## Hf₂ZrSe₆ [C2/m], neutral hafnium vacancy, 27-atom supercell, elemental reference states
PBE+D3(BJ) results
remark: doubtful: the cell, or its vacuum, may be too small for this result
energy of formation: 6.57 eV

## ordered CsMg₀.₅Cd₀.₅Br₃ [P-3m1], (10-10) face, film thickness 13.1 Å
DFT (r2SCAN) results
electron affinity: 2.06 eV

## Hf₂ZrS₆, 2D form
HSE06@PBE results
ionization energy: 6.98 eV

## C15 HfZn₂, vanadium replacing hafnium, substitution level 1/8
DFT (PBEsol) results
remark: doubtful
substitution energy E_sub: 0.48 eV

## In₂Ga₆Te₂SbSe₅ [P3m1], middle impurity pair
DFT (LDA) results
remark: doubtful: it includes the strain energy of another functional's geometry
defect pairing energy (negative when pairing is favourable): 0.466 eV

## ZrCuInBi [P4/nmm], (100) face, film thickness 8.4 Å
optB88-vdW results
remark: doubtful: it includes the strain energy of another functional's geometry
surface energy: 0.49 J/m²

## InSb, (10-10)-oriented film, t ≈ 12 Å, outermost Sb atoms replaced with Bi
HSEsol results
electron affinity: 3.54 eV

## orthorhombic NiGe
RPBE results
average volume per atom: 14.2 A^3/atom
measured: volume 13.40 Å³/atom (diffraction)